DFT results

rhombohedral Mn2NiCuSb2 (R3m) was studied in LDA, where its net moment equals 1.38 μB per atom.
rhombohedral MoSeTe (R3m) (under biaxial strain of +1% in the (0001) plane) was studied in HSE06@PBE, where its calculated smallest direct gap equals 1.686 eV.
Within PBE, hexagonal FeIr2NiC2 (P-62m) is found to have a largest spin moment on one atom of 2.170 μB.
Within LDA, trigonal Mg4SeTe3 (P3m1) (under biaxial strain of -1% in the (0001) plane) is found to have a calculated smallest direct gap of 1.888 eV.
Within PBEsol0, monoclinic TlAu7O4 (C2/m) is found to have a calculated band gap of 2.44 eV.
Within PBE0@PBE, high quartz (silicon(IV) oxide) (under 4 GPa) is found to have a calculated band gap of 8.39 eV. Experimentally, SiO2 (quartz, P3121) at ambient pressure has a band gap of 9.0 eV (approximate).
Within PBE, 4H-germanium is found to have a lattice constant a of 4.074 Å, a lattice constant c of 13.34 Å, a density of 5.034 g/cm³ and a mean distance to the nearest neighbour of 2.492 Å. In the lab, it shows a = 3.99, c = 13.107 Å (4-layer polytype, powder X-ray diffraction refinement). In the lab, Ge (diamond, Fd-3m) shows a density of 5.36 g/cm³ (293 K).
Within GLLB-SC, rhombohedral Cd5ZnSe6 (R3) is found to have a hole mass (harmonic mean over directions) of 0.277 m_e.
Within MACE-MPA-0 (machine-learned potential), rhombohedral Ga3AlN3As (R3m) is found to have an energy of formation of -0.47 eV per atom.
trigonal C2Si (P3m1) was studied in GW (G0W0@PBE), where its calculated band gap equals 2.18 eV.
tetragonal Hf3ZrO8 (P-42m) was studied in HSE06@PBE, where its calculated band gap equals 6.42 eV.
cubic Pb3WS6 (Fm-3m) was studied in r2SCAN, where its density equals 6.414 g/cm³, its mean distance to the nearest neighbour equals 2.630 Å, its lattice constant a equals 10.11 Å and its mean distance from the Pb site to its first shell of neighbours equals 3.404 Å.